formula & symmetry & system & functional & remark & result & observed \\
\hline
SbSiAs$_{4}$Te$_{3}$ & No. 147 & - & DD-r²SCANH with spin-orbit coupling & - & DD-r2SCANH minimum direct gap minus fundamental gap 0.11 eV & - \\
Sr3VO4N & P21/c & (100) surface & DFT (r2SCAN) & - & H$_{2}$ adsorption energy ΔE$_{ads}$ in the molecular state from r2SCAN -0.14 eV & - \\
LiGaS$_{2}$ (lithium gallium sulfide) & No. 122 & - & DFT (r2SCAN) & - & energy separation to the next conduction band at the CBM 0.29 eV; closest approach in energy of the top valence band to the next lower band around the VBM 0.10 eV; hole effective mass in the lightest direction 0.79 mₑ; maximum eigenvalue of the hole effective-mass tensor 1.10 mₑ; depth of the highest opposite-spin valence state below the valence band maximum 0.00 eV; VB1–VB2 splitting at the VBM 0.18 eV & - \\
lanthanum gadolinium uranium oxide LaGdUO$_{6}$ & No. 164 & - & DFT (r2SCAN) & - & mean atomic volume 13.8 Å3/atom & - \\
Ti$_{2}$O (dititanium oxide) & No. 63 & - & DFT (r2SCAN) & - & crystallographic density D$_{x}$ 5.02 g cm⁻³; cohesive energy E$_{c}$ 5.85 eV per atom; D(E$_{F}$) 0.636 per eV per atom & Ti2O (hexagonal, P-3m1): density 5 g/cm³ (X-ray density) \\
yttrium iridium oxide Y$_{3}$IrO & No. 63 & - & DFT (r2SCAN) & - & mean atomic volume 20.3 Å3/atom & - \\
NiPd3 & P4/nmm & - & DFT (r2SCAN) & - & mean atomic volume 13.9 Å3/atom & - \\
Li$_{2}$Cr$_{2}$O$_{7}$ (lithium dichromate) & No. 62 & - & r²SCAN+rVV10 & - & bulk modulus B 14 GPa & - \\
Sb2SiO5 & P21/c & - & DFT (r2SCAN) & - & crystallographic density D$_{x}$ 4.17 g cm⁻³; energy relative to the most stable decomposition products 50 meV atom⁻¹; cohesive energy E$_{c}$ 4.96 eV per atom & - \\
K$_{6}$Li$_{3}$Al$_{3}$Sb$_{2}$As$_{4}$ & No. 72 & V$_{As}$ defect & the study of a defect in HSE06 (with r²SCAN+rVV10's lattice and size correction) & - & donor level below the CBM (HSE06) 0.55 eV; ΔE between deepest V_As level and nearest band edge (HSE06) 0.55 eV & - \\
Y$_{6}$O$_{6}$(CN$_{2}$)$_{2}$Te & No. 164 & - & DFT (r2SCAN) & - & bulk modulus B 120 GPa & - \\
AlGeSe & R-3m & - & r²SCAN+rVV10 & - & crystallographic density D$_{x}$ 4.08 g cm⁻³; energy relative to the most stable decomposition products 13 meV atom⁻¹; cohesive energy E$_{c}$ 4.08 eV per atom & - \\
Li$_{2}$HgZnGa$_{2}$S$_{6}$(021) & No. 5 & - & DFT (r2SCAN) & - & surface energy per unit area 0.54 J/m² & - \\
Sm2Ge2O7 & P41212 & - & DFT (r2SCAN) & 4f levels left out & computed band gap 4.53 eV & - \\
karrooite (magnesium dititanate) & - & - & hybrid DFT (HSE06) & - & net magnetization 0.00 Bohr magnetons per atom & - \\
LiBa$_{2}$YH$_{4}$O$_{2}$ & No. 139 & - & hybrid DFT (HSE06) & - & computed E$_{g}$^dir 2.78 eV; computed electronic band gap E$_{g}$ with SOC included 2.46 eV & - \\
potassium nickel germanide KNi$_{4}$Ge$_{3}$ & No. 123 & (001)-oriented surface & RPBE & - & energy of hydrogen adsorption with the revised Perdew–Burke–Ernzerhof (RPBE) functional -0.05 eV & - \\
K2In(HF2)S2 & C2221 & - & r²SCAN+rVV10 & - & modulus of rigidity 20 GPa; modulus of elasticity 51 GPa & - \\
tantalum tungsten molybdenum oxide Ta$_{2}$WMo$_{2}$O$_{14}$ & No. 166 & - & r²SCAN+rVV10 & - & crystallographic density D$_{x}$ 5.64 g cm⁻³; cohesive energy E$_{c}$ 6.55 eV per atom & - \\
La-Cu-Ga compound La$_{2}$CuGa$_{3}$ & No. 191 & (11$\bar{2}$1)-oriented surface & DFT (r2SCAN) & - & surface energy per unit area 1.11 J/m² & - \\
MgHf$_{18}$N$_{12}$S$_{15}$(001) & No. 8 & - & DFT (r2SCAN) & - & surface energy per unit area 0.50 J/m² & - \\
cubic double perovskite BYNO & - & - & hybrid DFT (HSE06) & - & computed band gap 4.55 eV & band gap 3.8 eV (powder, diffuse reflectance) \\
SrB$_{2}$C$_{2}$(114) & No. 140 & - & DFT (r2SCAN) & - & surface energy per unit area 1.48 J/m² & - \\
Tl & P63/mmc & - & DFT (r2SCAN) & - & mean atomic volume 30.1 Å3/atom & volume 28.57 Å³/atom (297 K, diffraction) \\